DFT results

| compound | space group | system | functional | remark | theoretical smallest valence-to-conduction band separation at the same k-point [eV] | experiment |
|---|---|---|---|---|---|---|
| Na6Si3OS8 | P21/c | - | r2SCAN+D3 | - | 4.16 | - |
| rock-salt SrS | Fm-3m | on the r2SCAN+rVV10 structure | evGW0 | - | 5.14 | smallest direct gap 4.83 eV (NaCl type, single crystal, 2 K, direct gap at X point) |
| tetragonal Na3PS4 | - | - | rVV10 | - | 2.01 | band gap 4.05 eV (powder, UV-vis diffuse reflectance) |
| InSb2Se4Br | C2/m | on the r2SCAN+rVV10 structure | LC-ωPBE | - | 5.70 | band gap 1.35 eV (UV-vis diffuse reflectance) |
| TlTaS3 | Pnma | - | GGA-PBEsol | - | 0.26 | band gap 0.78 eV (chain structure of edge-sharing double octahedra, powder, optical measurement) |
| iseite (Mn2Mo3O8) | - | - | vdW-DF3-opt2 | - | 0.69 | - |
| BeAl6O10 | P21/c | - | r2SCAN0 | - | 8.97 | - |
| ICl | P21/c | - | r²SCAN | - | 2.11 | - |
| Li2GeO3 | Cmc21 | - | revPBE | - | 3.73 | optical gap 6.0 eV |
| γ-Sn3N4 | - | - | HSE06+D3 | - | 2.02 | band gap 1.6 eV (γ, spinel, direct, approximate) |
| HoFeO3 | Pnma | - | HSEsol | 4f levels left out | 3.53 | band gap 2.07 eV (orthorhombic GdFeO3-type perovskite, powder, 300 K, UV-Vis-NIR absorption) |
| SrMgF4 | P21 | - | HSEsol | - | 9.09 | - |